Compound & Symmetry & System & Method & Remark & Result & expt. \\
\hline
Li₂Fe₅S₈ & P4̄ & - & r2SCAN+rVV10 & - & formation enthalpy -0.70 eV per atom & - \\
Ca₂Co₂GaSi₃ & Amm2 & - & r²SCAN & - & bulk modulus K 97 GPa & - \\
CaAs & P6̄2m & - & r²SCAN & - & atomic volume 26.4 Å³/atom & volume = 26.39 Å³/atom (diffraction) \\
perovskite CrPuO₃ & - & - & r2SCAN+U & - & formation enthalpy -3.01 eV per atom & - \\
Dy₅Pd₂Bi & I4/mcm & - & PBE & - & atomic volume 26.3 Å³/atom & - \\
LaPdP & P6₃/mmc & - & r²SCAN & - & formation enthalpy -1.44 eV per atom & - \\
Mn7Sb2S10 & C2 & - & r2SCAN+rVV10 & - & formation enthalpy -0.87 eV per atom & - \\
Li₂Th₃Sb₂O₄ & I4/mmm & - & r²SCAN & - & calculated direct band gap 0.75 eV & - \\
AcCdInO4 & P4/nmm & - & r²SCAN & - & magnetic moment 0.00 μ_B/atom & - \\
MgNbF₆ & P1̄ & - & r²SCAN & - & mass per unit volume 3.43 g cm⁻³; energy of cohesion 5.15 eV per atom & - \\
Tl₄PbO₃ & P3m1 & - & r²SCAN & - & formation enthalpy -0.72 eV per atom & - \\
OsAl2 & I4/mmm & no spin & r²SCAN & - & bulk modulus K 206 GPa & - \\
Sr₂Au₆Cd₁₁ & R3̄m & - & r²SCAN & - & mass per unit volume 10.38 g cm⁻³; E_hull (compound itself excluded from the hull) 37 meV/atom; DOS(E_F) 0.35 per eV per atom & - \\
Hg2PuF8 & C2 & - & HSE06 & - & calculated direct band gap 3.69 eV & - \\
PbCr₂S₄ & Fd3̄m & - & r²SCAN & - & magnetic moment 0.86 μ_B/atom & - \\
Cs₆FeMo₂O₁₀ & P1 & - & r²SCAN & - & mass per unit volume 3.99 g cm⁻³; E_hull (compound itself excluded from the hull) 31 meV/atom; energy of cohesion 4.59 eV per atom & - \\
Cu3(TeO3)2Br2 & C2/m & - & r2SCAN+rVV10 & - & formation enthalpy -0.86 eV per atom & - \\
NaLu₂AuO₄ & P3̄m1 & - & r²SCAN & - & mass per unit volume 9.21 g cm⁻³; E_hull (compound itself excluded from the hull) 46 meV/atom; energy of cohesion 5.80 eV per atom & - \\
GaTeI & Pnnm & - & r2SCANh & - & calculated direct band gap 2.46 eV; mass per unit volume 4.74 g cm⁻³; E_hull (compound itself excluded from the hull) -31 meV/atom & GaTeI (phase not stated): density = 4.75 g/cm³ \\
NaV2Se2F & I4mm & - & r²SCAN & - & largest altermagnetic band splitting 0.43 eV; average AM spin splitting 0.121 eV; energy of the lowest non-altermagnetic order relative to the lowest altermagnetic order 0.1 meV per magnetic atom & - \\
Rb₂PbBr₆ & Fm3̄m & - & r2SCAN+rVV10 & - & atomic volume 34.0 Å³/atom & - \\
CoBe₃ & Fm3̄m & double counting: fixed, kelvin: 600 & PBEsol+DMFT at 600 K with a fixed double counting, paramagnetic & - & paramagnetic DMFT band gap 0.0 eV; DMFT mass enhancement 1/Z 1.3; DMFT electronic specific heat coefficient per formula unit 5.3 mJ/(mol K²); maximum persistent local magnetic moment along one axis in the paramagnetic state (DMFT) 0.1 μB; highest DMFT-calculated instantaneous local moment along the quantization axis 1.22 μB & - \\
Rb₃Pt₄Tl₂In & Cmmm & - & r²SCAN & - & mass per unit volume 8.85 g cm⁻³; energy of cohesion 3.39 eV per atom; DOS(E_F) 0.29 per eV per atom & - \\
TlMnO3 & Pnma & - & r²SCAN & - & magnetic moment 0.78 μ_B/atom & - \\
CoMnMoO₆ & P4₂nm & - & r2SCAN+rVV10 & - & maximum local moment m_max 2.51 μB; J_s 0.00 T; FM stabilisation energy against the most favourable competing order -73 meV per magnetic atom & - \\
Li₄Ba₃Bi₂As₂ & Immm & - & r2SCAN+rVV10 & - & formation enthalpy -1.03 eV per atom & - \\
Ca₂La₆O₉ & P3̄m1 & - & r²SCAN & - & atomic volume 19.2 Å³/atom & - \\
MnThBr₆ & R3 & - & r²SCAN & the magnetic order is undecided & maximum local moment m_max 4.51 μB; J_s 0.00 T; FM stabilisation energy against the most favourable competing order 0.0 meV per magnetic atom & - \\
MgMn₆Si₆ & P6/mmm & - & r²SCAN & - & magnetic moment 0.00 μ_B/atom & - \\
NaAu2TaSe4 & P-42m & - & r²SCAN & - & formation enthalpy -0.62 eV per atom & - \\
CsAuO & Cmcm & - & r²SCAN & - & formation enthalpy -0.91 eV per atom & - \\
Cr5MnB4 & P4/m & - & PBE & - & atomic volume 8.9 Å³/atom & - \\